crystal	symmetry	experimental value	method	remark	result
Y2Mg7S10	C2/m	-	DFT-HSE06	-	mean atomic volume 19.6 Å3/atom
Na3Co2O5	P21/m	-	r²SCAN+U	the magnetic order is undecided	maximum atomic magnetic moment μ_max 0.75 μ_B; net magnetization 0.12 T; energy gain of the FM state over the most stable alternative spin configuration 0.0 meV per magnetic atom
KI	Fd-3m	KI (Fm-3m): density = 3.1257 g/cm³, cohesive energy = 2.7 eV per atom	DFT-PBE	-	density ρ 3.21 g/cm3; energy relative to competing phases 431 meV/atom; E_coh 2.16 eV/atom
CrH(NH2)2	C2/c	-	DFT-r2SCAN	-	mean atomic volume 8.5 Å3/atom
CaZrTeO6	P312	-	DFT-r2SCAN	-	mean atomic volume 13.7 Å3/atom
1T-Ta2CS2	P-3m1	-	phonons alone in PBEsol, at 300 K	-	300 K mean free path of conduction electrons 4.9 nm
HfVF6	Fm-3m	-	r²SCAN+rVV10	-	bipolar energy splitting 0.00 eV
LaFe12B6	R-3m	-	DFT-r2SCAN	-	density ρ 7.13 g/cm3; energy relative to competing phases 78 meV/atom; E_coh 5.27 eV/atom; total DOS at the Fermi energy 0.61 per eV per atom
KAu3S2	P-3m1	-	HSEsol	-	mean atomic volume 26.6 Å3/atom
Pb2SnTaSe2	P-6m2	-	DFT-r2SCAN	-	mean atomic volume 26.3 Å3/atom
Ni2Te2BrCl	Pmm2	-	r²SCAN+rVV10	-	E_form -0.46 eV/atom
Pb2HfO4	I4/mmm	-	DFT-HSE06	-	mean atomic volume 15.5 Å3/atom
NaC4N3	R-3c	-	DFT-r2SCAN	-	ε_s 4.3
CoPt	Pnma	CoPt (P4/mmm): volume = 13.34 Å³/atom (diffraction)	DFT-PBE	-	mean atomic volume 13.5 Å3/atom
LiAg2Te	Cmcm	-	r²SCAN+rVV10	-	density ρ 6.81 g/cm3; energy relative to competing phases 118 meV/atom; E_coh 2.97 eV/atom; total DOS at the Fermi energy 0.11 per eV per atom
RbBaGdH6	Pmn21	-	DFT-r2SCAN	-	maximum atomic magnetic moment μ_max 6.83 μ_B; net magnetization 0.00 T; energy gain of the FM state over the most stable alternative spin configuration -3 meV per magnetic atom